Calculated properties

lead(II) titanate (PbTiO3) (#55), (021)-oriented surface by HSE06, as a correction to r2SCAN (remark: about 0.3 eV less on a face of like energy; the crystal distorts in a learned potential) => electron affinity by HSE06 3.97 eV, ionisation energy by HSE06 6.67 eV [measured: PbTiO3 (P4mm): ionisation energy 6.9 eV (valence band maximum relative to vacuum)]
Ti3ScN4(01-18) (#166) by RPBE => adsorption energy of N by RPBE 1.24 eV
HfTiN2 (R-3m), (10-14) surface by r2SCAN+rVV10 => surface energy 1.86 J/m²
epsilon-tungsten hemicarbide by PBEsol => shear modulus 181 GPa, Young's modulus 465 GPa [measured: Young's modulus 444 GPa (polycrystal, extrapolated to zero porosity from the density dependence)]
V8NH2(20-1) (#12) by r²SCAN => surface energy 2.72 J/m²
CeSb2 (Cmce) by r2SCAN+rVV10 => formation energy -0.95 eV per atom
IrSn2 (Fm-3m) by r²SCAN => shear modulus 36 GPa, Young's modulus 99 GPa
Co4La2Ba2O11 (#47) by HSE06 => volume 12.7 Å³ per atom
Bi3Au2 (#194) by r2SCAN+rVV10 => density 12.56 g/cm³, energy above competing phases 28 meV/atom, cohesive energy 3.03 eV/atom, states at Fermi level 0.37 per eV per atom
BaMnO4 (Pnma) by HSE06 => calculated band gap 1.79 eV
Al5La (#191) by r²SCAN => mean energy of a set of vacancies 0.43 eV
rock-salt magnesium selenide (#225) by RPA on RPBE's orbitals, for r2SCAN+rVV10's lowest face => surface energy by the RPA 0.48 J/m²
nickel monophosphide (NiP) (#61) by r²SCAN => density 5.96 g/cm³, cohesive energy 4.49 eV/atom, states at Fermi level 0.293 per eV per atom
Ag17Cu23 (#1) by r²SCAN => volume 14.0 Å³ per atom
Sc5Se5S2 (C2/m) by r²SCAN => shear modulus 42 GPa, Young's modulus 106 GPa
thallium pyrovanadate (Tl4V2O7) (#164) by r²SCAN => bulk modulus 37 GPa
Cu2Y(011) (#74) by RPBE => adsorption energy of H by RPBE -0.581 eV, adsorption energy of CO by RPBE -1.20 eV, adsorption energy of H less that of CO by RPBE 0.62 eV
rubidium tetrachloroferrate(III) (RbFeCl4) (#62) by r2SCAN+U+rVV10 => density 2.64 g/cm³, energy above competing phases 1 meV/atom
Ni11Zn2O13 (#71), neutral vacancy on the O sublattice by r2SCAN+U => change of the net moment by a vacancy 0.00 μB
RhMn2Ge3 (#65) by r²SCAN => calculated band gap 0.00 eV
PdTh2(211) (#140) by RPBE => adsorption energy of C by RPBE 0.92 eV, adsorption energy of CH3 by RPBE 0.44 eV, adsorption energy of C less that of CH3 by RPBE 0.48 eV
Sr4Te3(01-15) (#166) by vdW-DF3-opt2 => work function 2.83 eV
Cd2Mg2Te3Se (#5) by DD-RSH-CAM with spin-orbit coupling => calculated excess of the least direct gap over the band gap by DD-RSH-CAM 0.00 eV
Fe5Si (#164) by r²SCAN => net magnetic moment 2.08 μB per atom
InI2Br(1-11) (#1) by r2SCAN+rVV10 => surface energy 0.19 J/m²
ZnC2O4 (P21/c) by r2SCAN+U, scaled to measurement => energy of Mn²⁺'s emission from r2SCAN+U 1.57 eV
Li16Tl15CuZn16S32 (P1) by r2SCANh (remark: with spin-orbit coupling) => energy above competing phases 61 meV/atom
SnAg2Te2S (#36), Zn substituting for Ag by the study of a defect (r2SCAN+rVV10, against HSE06's band edges) => defect's formation energy in mid-gap, under the growth that favours it 0.71 eV
MgIn2Te4 (I-4) by r2SCAN+rVV10 => shear modulus 14 GPa, Young's modulus 37 GPa
ScYO2(10-11) (#166) by r2SCAN+rVV10 => surface energy 1.41 J/m²
In3CuSb2Te2 (#8) by HSE06 => calculated band gap 0.45 eV
Ga2Pt2Mg (#164) by r²SCAN => bulk modulus 131 GPa